Calculated properties

Crystal, Symmetry, measured, Theory, Computed least direct gap [eV]
TiGeMoO6, Pc, -, r2SCAN+U, 1.32
monoclinic Zn₃VO₅, C2, -, r2SCAN+U, 1.16
orthorhombic silver difluoride, Pna2₁, "AgF2 (alpha-AgF2, Pbca): band gap 2.2 eV (ceramic, spectroscopic ellipsometry)", HSE06, 2.54
monoclinic Rb₅K₄Pt₂C₄I₅, C2/m, -, HSE06, 1.73